Computed values

Calculations on CoMnRu$_2$ in I4/mmm, #139 with PBEsol (remark: not the ground state) yield an elastic tensor component C$_{12}$ of 203.0 GPa, an elastic tensor component C$_{13}$ of 210.5 GPa, an elastic tensor component C$_{33}$ of 401.9 GPa, an elastic tensor component C$_{44}$ of 232.8 GPa, a maximum site-projected spin moment of 1.313 Bohr magnetons and a Poisson's ratio (Voigt–Reuss–Hill average) of 0.246.
With rev-vdW-DF2, we obtain for Hf$_3$S$_8$Zr in R-3m, #166 (uniaxially strained by +2.4% along [1-100]) a calculated min. direct gap of 0.813 eV.
Calculations on As$_4$Ca$_2$Co$_3$ in P4mm, #99 with PBEsol yield an electronic density of states near the Fermi level (within about 0.2 eV) of 0.499 states/eV per atom, a spin polarization near the Fermi level of 26.63 % and a maximum site-projected spin moment of 0.424 Bohr magnetons.
Calculations on Ba$_2$HfO$_8$Pb$_4$ in I4/mmm, #139 with N12-SX yield a calculated min. direct gap of 1.889 eV.
Calculations on chalcopyrite As$_2$SiZn in I-42d, #122 (-1.2% equibiaxial strain in (110)) with HSE06 yield a mean atomic volume of 21.2 A^3/atom.
With BEEF-vdW, we obtain for GeLa in P6$_3$/mmc, #194 (initialized in the NiAs-type phase) (remark: doubtful) an average v$_F$ of 2.909 10⁵ m/s.
With PET-OMat-S (machine-learned potential), we obtain for Ba6AlSbP in P-6 a ΔH$_f$ of -0.57 eV/atom.
With WC, we obtain for Al$_2$CdTe$_4$ in P-42m, #111 (lattice parameters set to ZnAl$_2$Te$_4$ values) a calculated band-gap energy of 1.46 eV.
Calculations on Co$_2$Gd$_3$Zn in P4/mmm, #123 with PBEsol+U (remark: doubtful) yield a magnetic moment of 3.45 μ_B/atom.
Calculations on RuSn$_2$ in Fm-3m, #225 with PBEsol+SOC yield an electronic density of states near the Fermi level (within about 0.2 eV) of 0.834 states/eV per atom and an average v$_F$ of 4.749 10⁵ m/s.
Calculations on Ir$_3$Pt$_3$Rh$_2$ in C222, #21 with r2SCAN+SOC yield a mean atomic volume of 14.5 A^3/atom.
With HSE06, we obtain for MoTiSiC3 in P3m1 an electronic density of states near the Fermi level (within about 0.2 eV) of 0.290 states/eV per atom.
Calculations on Cr$_2$Ru in Fd-3m, #227 with OFR2 yield a mean atomic volume of 11.9 A^3/atom.
Calculations on CrFePt2 in C2/m with PBEsol yield a magnetic moment of 0.64 μ_B/atom.
Calculations on Al$_2$Cu in I4$_1$/amd, #141 with PBEsol yield a mean atomic volume of 14.8 A^3/atom. Experiment gives Al2Cu (I4/mcm) a volume of 14.96 Å³/atom (diffraction).
Calculations on CaNiO$_3$ in Pm-3m, #221 with r²SCAN yield a ΔH$_f$ of -1.73 eV/atom.
Calculations on AsIn$_2$P in P-4m2, #115 with r²SCAN yield a lowest q = 0 optical phonon frequency ν$_{opt}$ (minus sign if imaginary) of 60.71 cm^-1.
With PBEsol, we obtain for Ti$_{2}$Cu$_{4}$Ni$_{2}$B in No. 139 a crystallographic density D$_x$ of 7.521 g/cc, an average nearest-neighbor distance ⟨d$_{NN}$⟩ of 2.110 Å, a lattice parameter a of 5.215 Å, a c of 7.764 Å and an average first-shell bond length around the Cu site of 1.985 Å.
Calculations on CSn$_2$Y$_4$ in I4/mmm, #139 with PBEsol yield a lowest q = 0 optical phonon frequency ν$_{opt}$ (minus sign if imaginary) of 84.09 cm^-1.
Calculations on FeGaMnV in F-43m, #216 (uniaxially strained by +2.4% along [111]) with PET-OMat-S (machine-learned potential) yield a mean atomic volume of 12.1 A^3/atom.
With PET-MAD-S 1.6 (machine-learned potential), we obtain for GeNi$_6$Ru$_2$Si$_3$ in Pm, #6 (-1% equibiaxial strain in (100)) an energy relative to the unstrained structure of 1.359 meV atom⁻¹ and a mean in-plane stress (negative in compression) of -1.826 GPa.
Calculations on double perovskite Ca$_2$LaNbO$_6$ (uniaxially strained by +1% along [001]) with PBEsol (remark: doubtful) yield a hole conductivity effective mass (directional harmonic mean) of 3.464 m0.
With PET-OMat-S (machine-learned potential), we obtain for Au$_3$CuIn$_3$Pt$_3$ in P3m1, #156 a lowest q = 0 optical phonon frequency ν$_{opt}$ (minus sign if imaginary) of 28.60 cm^-1.
With HSE12, we obtain for Co$_2$Cu$_3$Ni$_6$Ru$_4$ in C2/m, #12 (uniaxial [010] strain of -2.25%, laterally clamped) (remark: doubtful: the cell isn't fully relaxed) a calculated band-gap energy of 0.00 eV.